r²SCAN run on Tl4CdI6 [P4/mnc] finished: lattice constant a = 9.288 angstrom, c-axis lattice parameter = 9.836 angstrom [measured: a = 9.222, c = 9.603 Å (diffraction)]
LDA run on lanthanum magnesium titanate (La2MgTiO6) [P21/c] finished: lattice constant a = 5.480 angstrom, lattice parameter b = 5.507 angstrom, c-axis lattice parameter = 9.479 angstrom, β angle = 125.22 deg [measured: a = 5.564 Å (powder XRD, on the paper's own axes)]
AM05 run on CuSCN [Pbca] finished: lattice constant a = 6.582 angstrom, lattice parameter b = 10.916 angstrom, c-axis lattice parameter = 7.145 angstrom [measured: a = 6.662, b = 10.994, c = 7.224 Å (diffraction, on the paper's own axes)]
PBE0 run on B20 RuGe finished: lattice constant a = 4.826 angstrom [measured: a = 4.846 Å (FeSi type, x-ray diffraction)]
rev-vdW-DF2 run on bismuth oxyselenide (Bi2O2Se) [I4/mmm] finished: lattice constant a = 3.907 angstrom, c-axis lattice parameter = 12.289 angstrom [measured: a = 3.88, c = 12.16 Å (tetragonal layered)]
HSE06+D3 run on rock-salt ytterbium monoselenide finished: lattice constant a = 5.832 angstrom [measured: a = 5.934 Å]
BLYP run on Bi2Mo3O12 [P21/c] (remark: it relaxed far from the starting structure) finished: lattice constant a = 7.705 angstrom, lattice parameter b = 12.570 angstrom, c-axis lattice parameter = 12.047 angstrom, β angle = 108.02 deg
HSE run on cubic zirconium tungstate [P213] finished: lattice constant a = 9.199 angstrom [measured: a = 9.18 Å (cubic, 2 K, high-resolution powder diffraction)]
r²SCAN run on Rh2Si [Pnma] finished: lattice constant a = 5.464 angstrom, lattice parameter b = 3.923 angstrom, c-axis lattice parameter = 7.359 angstrom [measured: a = 5.41, b = 3.93, c = 7.38 Å (X-ray diffraction, on the paper's own axes)]
vdW-DF-cx run on Sr-åkermanite (strontium magnesium disilicate) [P-421m] finished: lattice constant a = 8.024 angstrom, c-axis lattice parameter = 5.158 angstrom [measured: a = 8.01, c = 5.164 Å (powder X-ray diffraction)]
r2SCAN0 run on BaTm2ZnO5 [Pnma] finished: lattice constant a = 12.112 angstrom, lattice parameter b = 5.614 angstrom, c-axis lattice parameter = 6.941 angstrom [measured: a = 12.258, b = 5.684, c = 7.01 Å (diffraction, on the paper's own axes)]
r2SCAN-L run on Ba2GaSe4 [P21/c] finished: lattice constant a = 13.285 angstrom, lattice parameter b = 6.466 angstrom, c-axis lattice parameter = 20.813 angstrom, β angle = 104.40 deg [measured: a = 13.239, b = 6.431, c = 20.643 Å (single crystal, single-crystal X-ray diffraction, on the paper's own axes)]
HSE06+D3 run on L12 Cu3Au [Pm-3m] finished: lattice constant a = 3.693 angstrom [measured: a = 3.748 Å (L1_2, 298 K)]
rVV10 run on URu2Si2 [I4/mmm] finished: lattice constant a = 4.188 angstrom, c-axis lattice parameter = 9.626 angstrom [measured: a = 4.124, c = 9.582 Å (body-centred tetragonal)]
rev-vdW-DF2 run on cubic magnesium germanide finished: lattice constant a = 6.382 angstrom [measured: a = 6.391 Å (fluorite or antifluorite)]
revPBE+D3 run on L21 Ni2NbSn finished: lattice constant a = 6.097 angstrom [measured: a = 6.16 Å (experimental value quoted from Boff 1996)]
PBE+U run on magnetoplumbite (lead hexaferrite) finished: lattice constant a = 5.962 angstrom, c-axis lattice parameter = 23.331 angstrom [measured: a = 5.889, c = 23.07 Å]
r2SCAN+D4 run on Y3Ga5O12 [Ia-3d] finished: lattice constant a = 12.250 angstrom [measured: a = 12.277 Å (cubic)]
revPBE+D3 run on tricalcium tungstate (Ca3WO6) [P21/c] finished: lattice constant a = 5.530 angstrom, lattice parameter b = 5.819 angstrom, c-axis lattice parameter = 9.708 angstrom, β angle = 124.49 deg [measured: a = 5.546, b = 5.809 Å (powder X-ray diffraction, on the paper's own axes)]
LDA run on CdI2-type magnesium iodide finished: lattice constant a = 4.076 angstrom, c-axis lattice parameter = 6.688 angstrom [measured: a = 4.14 Å (CdI2 type)]
RPBE run on orthorhombic VIr finished: lattice constant a = 5.846 angstrom, lattice parameter b = 6.791 angstrom, c-axis lattice parameter = 2.829 angstrom [measured: a = 5.791, b = 6.756, c = 2.796 Å (diffraction, on the paper's own axes)]
revPBE run on CdSiO3 [P21/c] finished: lattice constant a = 7.107 angstrom, lattice parameter b = 7.439 angstrom, c-axis lattice parameter = 15.560 angstrom, β angle = 95.39 deg [measured: a = 6.946, b = 7.256, c = 15.07 Å (on the paper's own axes)]
r2SCAN+D3 run on ScCl3 [R-3] finished: lattice constant a = 6.355 angstrom, c-axis lattice parameter = 17.656 angstrom [measured: a = 6.378, c = 17.79 Å (293 K, diffraction)]
BEEF-vdW run on lithium tungstate (Li2WO4) [R-3] finished: lattice constant a = 14.594 angstrom, c-axis lattice parameter = 9.743 angstrom [measured: a = 14.361 Å (trigonal, 300 K, powder XRD)]
revPBE run on LaIn3 [Pm-3m] finished: lattice constant a = 4.838 angstrom [measured: a = 4.732 Å]
revPBE+D3 run on ferberite (iron tungstate) [P2/c] (remark: D3 may have made this false) finished: lattice constant a = 4.703 angstrom, lattice parameter b = 5.730 angstrom, c-axis lattice parameter = 4.969 angstrom, β angle = 89.24 deg [measured: a = 4.742, b = 5.716, c = 4.971 Å (single crystal, 300 K, single-crystal XRD, on the paper's own axes)]
r2SCAN+rVV10 run on xenotime-type scandium phosphate finished: lattice constant a = 6.565 angstrom, c-axis lattice parameter = 5.790 angstrom [measured: a = 6.574, c = 5.791 Å (zircon)]
GGA-PBEsol run on YbPO4 [I41/amd] finished: lattice constant a = 6.834 angstrom, c-axis lattice parameter = 5.984 angstrom [measured: a = 6.809, c = 5.964 Å (xenotime)]
HSE06+D3 run on ottemannite tin sesquisulfide finished: lattice constant a = 8.706 angstrom, lattice parameter b = 3.732 angstrom, c-axis lattice parameter = 13.726 angstrom [measured: a = 8.878, b = 3.751, c = 14.02 Å (diffraction, on the paper's own axes)]
LDA run on EuCd2P2 [P-3m1] finished: lattice constant a = 4.235 angstrom, c-axis lattice parameter = 6.830 angstrom [measured: a = 4.325, c = 7.177 Å (trigonal CaAl2Si2-type, 298 K, XRD)]
LDA run on tetragonal thallium monoselenide finished: lattice constant a = 7.809 angstrom, c-axis lattice parameter = 6.880 angstrom [measured: a = 8.02, c = 7 Å (TlSe type, normal conditions)]
vdW-DF2 run on AlB2-type thorium disilicide finished: lattice constant a = 4.246 angstrom, c-axis lattice parameter = 4.247 angstrom [measured: a = 4.136, c = 4.126 Å (AlB2 type, high-temperature phase)]